tetragonal CaH$_{6}$Li$_{2}$Sr in P4/mmm, #123 | HSE06 hybrid DFT | computed smallest valence-to-conduction band separation at the same k-point 3.74 eV
elpasolite Cs$_{2}$F$_{6}$KV | r²SCAN+U | mean atomic volume 18.5 Å^3/atom; vs experimental value: volume 18.51 Å³/atom (diffraction)
TlHgF3 in Pnma, no spin | r²SCAN+rVV10 | ΔH$_{f}$ -1.75 eV/atom
beta-zinc oxalate | HSE06 hybrid DFT | ΔH$_{f}$ -1.29 eV/atom; vs experimental value: formation enthalpy -984.7 kJ/mol (powder)
hexagonal CsNaSe in P6$_{3}$/mmc, #194 | GGA-PBE | net spin moment 0.00 μ_B/atom
rhombohedral Ni$_{4}$Ti$_{3}$ in R$\bar{3}$, #148 | GGA-PBE | ΔH$_{f}$ -0.42 eV/atom
rhombohedral ordered Zr$_{0.5}$Ti$_{0.5}$Ni$_{3}$ in R$\bar{3}$m, #166 | r2SCAN meta-GGA | mean atomic volume 12.1 Å^3/atom
orthorhombic BaFe$_{4}$O$_{7}$ in Pmmn, #59 | r²SCAN+U | ΔH$_{f}$ -1.94 eV/atom